First-principles data

formula; symmetry; case; method; remark; result; measured
AgSr5; P4/mmm; (100) plane strained biaxially by -1%; LDA; -; mean atomic volume 38.8 A^3/atom; -
KOS2V2; P4/mmm; -; PET-OMat-S (machine-learned potential); -; mean atomic volume 19.2 A^3/atom; -
MgCo2O4; Fd-3m; -; OFR2; -; calculated min. direct gap 1.218 eV; -
AgAlSnS4; C2; -; rSCAN; -; electron effective mass 0.34 m₀; -
B6MgTi2; P6/mmm; -; GGA-PBEsol; -; mean atomic volume 8.7 A^3/atom; -
Al5Co3Ti; Imm2; -; GGA-PBEsol; -; E_form -0.27 eV per atom; -
P2Pd; Pa-3; -; HSE06; -; calculated min. direct gap 1.074 eV; -
B4Hf3; Immm; -; r²SCAN; -; maximum distance from Hf to its first-shell neighbors 2.759 Å; -
N6Nb5Ta; Amm2; -; BLYP; -; near-Fermi-level density of states (DOS, window half-width ≈ 0.4 eV) 0.154 states/eV per atom; -
CGe2Si7; R3m; -; HSE06; -; near-Fermi-level density of states (DOS, window half-width ≈ 0.2 eV) 0.020 states/eV per atom; -
Ag4As2Cd; R-3m; -; PET-OMAD-S (machine-learned potential); -; E_form 0.10 eV per atom; -
ScPtCuAl; F-43m; -; r2SCAN+D3(BJ)-ATM; -; "near-Fermi-level density of states (DOS, window half-width ≈ 0.2 eV) 0.437 states/eV per atom; average Fermi velocity 5.921 10⁵ m/s"; -
Cr5B3; I4/mcm; at 3 GPa; optB88-vdW; -; near-Fermi-level density of states (DOS, window half-width ≈ 0.4 eV) 0.793 states/eV per atom; -
PbHg2SnS4; Pmmm; -; PET-MAD-S 1.6 (machine-learned potential); without LO-TO splitting; ω_max(Γ) 232 1/cm; -
BrClFH3Pb; Pnma; -; r2SCAN+rVV10; -; mean atomic volume 20.5 A^3/atom; -
HfSe8TaTiZr; Cm; P = 4 GPa; BEEF-vdW; -; calculated bandgap 0.00 eV; -
LaSn2Ta2; I4/mmm; -; rMS-RPBEl; -; near-Fermi-level density of states (DOS, window half-width ≈ 0.2 eV) 0.377 states/eV per atom; -
Se12Ti3Zr; Cm; -; GFN1-xTB (tight binding); doubtful; mean atomic volume 19.0 A^3/atom; -
Al4N5Sc; Immm; (001) plane strained biaxially by -2.4%; r²SCAN; -; electron effective mass 0.51 m₀; -
tetragonal BCr2; -; -; MN15-L; -; "R(589 nm) 61.66 %; refractive index at a wavelength of 589 nm 3.582; extinction coefficient at 589 nm 4.047; refractive index at a wavelength of 193 nm 1.420; extinction coefficient at 193 nm 2.592"; -
CS14; R-3m; (0001) plane strained biaxially by +1.5%; HSE06+D3; -; mean atomic volume 28.5 A^3/atom; unstrained CS14 (R-3m): volume = 25.30 Å³/atom (diffraction)
Cr2MgPd9; I4/mmm; -; r²SCAN; not the ground state; mean atomic volume 14.9 A^3/atom; -
Lu6TeO12; R-3; -; HSE06; -; calculated min. direct gap 4.731 eV; -
Cd2Pd3Sc; P4/mmm; in the Mg2ScPd3 lattice; BEEF-vdW; -; near-Fermi-level density of states (DOS, window half-width ≈ 0.2 eV) 0.420 states/eV per atom; -